Simulation summary

We ran PBEsol+SOC on K2MnF5 (P4/mmm) (remark: not the ground state) and found that its calculated band gap is 0.0 eV. We ran PBEsol on Ba3O4Pb (Cmmm) and found that its formation energy is -2.2 eV/atom. We ran PBE0 on CdHgMgPbSe4 (I-4) (at p = 6 GPa) and found that its calculated smallest direct gap is 3.039 eV. We ran r²SCAN-L on CrGeV6 (Pm-3) (at p = 9 GPa) and found that its density of states within about 0.2 eV of the Fermi level is 0.795 states/eV per atom. We ran PBEsol on AgCoSn6 (R-3) and found that its volume is 24 Å³/atom. When As2O6Ra (P-31m) (+2.4% [1-100] uniaxial strain) is calculated with B1WC, the calculated smallest direct gap is 5.096 eV. When AgAu6In2 (C2/m) is calculated with PBEsol, the volume is 18 Å³/atom. We ran r²SCAN on Ru4Zn3Sn (I4/mmm) and found that its density of states within about 0.2 eV of the Fermi level is 1.343 states/eV per atom. We ran r²SCAN on Hf2InV (P4/mmm) (-0.5% equibiaxial strain in (001)) and found that its lattice constant a is 3.371 Å, its lattice constant c is 6.888 Å, its density is 11.09 g/cm³, its mean distance to the nearest neighbour is 2.887 Å, its shortest distance from Hf to its first shell of neighbours is 2.829 Å and its longest distance from Hf to its first shell of neighbours is 3.371 Å. We ran r²SCAN on GaLaZn (Imma) and found that its volume is 21 Å³/atom. When Lu3Ru4Zr (C2/m) is calculated with MACE-MPA-0 (machine-learned potential), the formation energy is -0.5 eV/atom. When Hf2S4Se2V (P3m1) is calculated with HSE06+D3(BJ), the largest spin moment on one atom is 1.303 μB. When AsSU (I4/mmm) is calculated with HSE06, the density of states within about 0.2 eV of the Fermi level is 0.393 states/eV per atom, the spin polarisation near the Fermi level is 68.21 % and the largest spin moment on one atom is 2.505 μB. As measured, AsSU (P4/nmm) has an ordered moment of 1.24 μB (for U, 4 K, neutron powder diffraction). We ran r²SCAN+D4 on C7H3F2N (P21/m) and found that its formation energy is -0.3 eV/atom. We ran TM on SbAs3Te6 (P21/m) (+3.6% biaxial strain in the (001) plane) and found that its mean electron effective mass is 0.16 m_e. When Ge3Ni2Pd4 (Amm2) (+2% equibiaxial strain in (001)) is calculated with r²SCAN, the longest distance from Ni to its first shell of neighbours is 3.234 Å.